DFT results

[r2SCAN+rVV10] rhombohedral yttrium oxide fluoride (space group R-3m, no. 166): formation energy = -4.3 eV per atom [experiment: formation enthalpy = -1235 kJ/mol (powder, 298 K, oxide melt drop solution calorimetry)]
[HSE] garnet-type Li3O12Sm3Te2: formation energy = -2.4 eV per atom
[r²SCAN] CdSb-type zinc monoarsenide: formation energy = -0.2 eV per atom
[r²SCAN] hexagonal Al7Ga4NaO16 (space group P63/mmc, no. 194): formation energy = -2.8 eV per atom
[r2SCAN+U] hexagonal HgNiO3 (space group P63/m, no. 176), non-spin-polarized: formation energy = -0.5 eV per atom
[r²SCAN] Fe7Ni3 (space group C2/m): formation energy = 0.0 eV per atom
[r²SCAN] NaFe4P12 (space group Im-3): formation energy = -0.4 eV per atom
[r2SCAN+rVV10] Zr(CN2)2 (space group Pbcn): formation energy = -0.6 eV per atom
[r²SCAN] ScW2C3 (space group Immm): formation energy = -0.2 eV per atom
[r²SCAN] TaFeB3 (space group Cmcm): formation energy = -0.5 eV per atom
[HSEsol] Cu4CdZnO8 (space group I-4): formation energy = -0.7 eV per atom
[HSE] rhombohedral Ga6O (space group R-3m, no. 166), non-spin-polarized: formation energy = -0.3 eV per atom
[HSE] Ra2ZrTiO6 (space group Fm-3m): formation energy = -3.2 eV per atom
[r²SCAN] orthorhombic BiGaO3 (space group Pmc21, no. 26): formation energy = -1.7 eV per atom
[r²SCAN] tetragonal C2LiSi (space group I-4m2, no. 119): formation energy = 0.4 eV per atom
[r2SCAN0] trigonal Cs2F6Pb (space group P-3m1, no. 164): formation energy = -2.7 eV per atom
[r2SCAN+rVV10] orthorhombic As2BiSb (space group Pmc21, no. 26): formation energy = 0.0 eV per atom
[r²SCAN] AcTiO3 (space group Pnma): formation energy = -3.5 eV per atom
[r2SCAN+rVV10] Cd3InAsS3 (space group P3m1): formation energy = -0.7 eV per atom
[HSE] tetragonal Ba2HfO4 (space group I4/mmm, no. 139): formation energy = -3.2 eV per atom
[r2SCAN+rVV10] tetragonal Cs3H4I4Rb5S4 (space group P4, no. 75): formation energy = -1.2 eV per atom
[r2SCAN+rVV10] orthorhombic Lu2S2Se (space group Immm, no. 71): formation energy = -2.3 eV per atom
[r2SCAN+rVV10] orthorhombic CdCu2Se2SiTe2 (space group Fmm2, no. 42): formation energy = -0.3 eV per atom
[r2SCAN+rVV10] ZnGaAlSiN4 (space group Pc): formation energy = -1.1 eV per atom